Calculated properties

optB86b-vdW run on Li2BaSiS4 (space group I-42m, No. 121) finished: volume = 21.6 Å³/atom
PBEsol run on O3-NaCoO2 (space group R-3m), +1% biaxial strain in the (0001) plane (remark: without LO-TO splitting) finished: highest zone-center phonon = 568 cm-1 [measured: unstrained NaCoO2 (R-3m): highest zone-centre phonon 586 cm⁻¹ (powder, Raman scattering)]
PBEsol run on InGa3P4 (space group Pm), at 1.5 GPa (remark: without LO-TO splitting) finished: highest zone-center phonon = 388 cm-1
r2SCAN+D3(BJ)-ATM run on Y2O (space group Fddd, No. 70) finished: density of states within about 0.4 eV of the Fermi level = 0.588 states/eV per atom
PBEsol run on Y2MoAl3 (space group R-3m) (remark: without LO-TO splitting) finished: highest zone-center phonon = 371 cm-1
PBEsol run on InSbO3 (space group R3m), at 1.5 GPa (remark: without LO-TO splitting) finished: highest zone-center phonon = 675 cm-1
PBEsol run on Li2PdAl (space group F-43m, No. 216), with the lattice vectors of Li2PdIn finished: mean distance to the nearest neighbour = 2.732 Å, mean distance from the Al site to its 8 nearest neighbours = 2.732 Å
optB88-vdW run on In4P3Sb (space group Amm2, No. 38) finished: calculated band gap = 0.00 eV
PBEsol run on CuAu-ordered Ga2AsP (space group P-4m2, No. 115), 1:1 superlattice finished: volume = 21.3 Å³/atom
HSE06 run on Ni2PtMn (space group P4/mmm, No. 123) finished: calculated band gap = 0.00 eV
r2SCAN+SOC run on RbKTl2Br2Cl2 (space group P2/m) (remark: doubtful) finished: hole mass (harmonic mean over directions) = 1.232 m_e
rMS-RPBEl run on CuSiO3 (space group Pmma, No. 51), uniaxial strain ε = -1.5% along [010] (remark: not the ground state) finished: largest spin moment on one atom = 0.693 μB